First-principles data

WSSe, 2D sheet | MS2 | calculated band gap 0.00 eV
L12 Pt3Ag in Pm-3m, +1.5% biaxial strain in the (110) plane, other dimensions held | GGA-PBEsol | mean distance to the nearest neighbour 2.786 Å | shortest distance from Ag to its first shell of neighbours 2.786 Å | longest distance from Ag to its first shell of neighbours 2.827 Å
monoclinic CoFe3B4 in No. 6, under biaxial strain of -3.6% in the (010) plane | MACE-MPA-0 (machine-learned potential) | volume 7.5 Å³/atom
hexagonal tungsten monocarbide in No. 187, at p = 12 GPa | BLYP | resistivity times mean free path, ρλ (in the basal plane) 23.16 10⁻¹⁶ Ω m² | resistivity times mean free path, ρλ (along c) 28.61 10⁻¹⁶ Ω m²
rhombohedral ordered Sn0.2Si0.8C in No. 160, uniaxially strained by +1.5% along [11-20] | LDA | volume 11.2 Å³/atom
trigonal GeTaCSn in No. 156, at p = 6 GPa | GGA-PBEsol | change in volume -5.345 %
rhombohedral ordered GaP0.6As0.4 in No. 160 | LDA | calculated band gap 0.59 eV; vs experiment: GaP0.6As0.4 (alloy, F-43m): band gap = 2.1 eV (300 K)
cubic perovskite yttrium monoaluminate, at p = 5 GPa | SCAN | calculated band gap 3.42 eV
BaSrHgAs2 in P3m1, +1.5% uniaxial strain along [1-100] | GGA-PBEsol | mean transverse strain -0.589 %
monoclinic Co2PtRuSi4 in No. 6 | GGA-PBEsol | formation energy -0.67 eV/atom
monoclinic Li2Mn3VO8 in No. 12 | vdW-DF | net magnetic moment 0.42 μB/atom
tetragonal Sr2RuSnO6 in No. 124 | MACE-MPA-0 (machine-learned potential) | volume 13.2 Å³/atom
trigonal TiMoN in No. 156, using the TiMoC cell parameters | GGA-PBEsol | density of states within about 0.2 eV of the Fermi level 0.433 states/eV per atom | mean Fermi velocity 4.853 10⁵ m/s | Drude plasma energy (mean over directions) 4.962 eV | Drude plasma energy (in the basal plane) 4.846 eV | Drude plasma energy (along c) 5.186 eV | resistivity times mean free path, ρλ (mean over directions) 10.67 10⁻¹⁶ Ω m²
rhombohedral In2CO in No. 166 | TPSS | density of states within about 0.2 eV of the Fermi level 0.184 states/eV per atom | mean Fermi velocity 4.916 10⁵ m/s
rhombohedral RbYS2 in No. 166, under biaxial strain of -2% in the (11-20) plane | GGA-PBE | energy relative to the unstrained cell 6.763 meV/atom | mean in-plane stress, positive in tension -1.957 GPa
zinc-blende copper monochloride, initial structure: zinc blende | GGA-PBEsol | elastic Debye temperature 201.8 K; vs experiment: Debye temperature = 240 K (sphalerite, 300 K)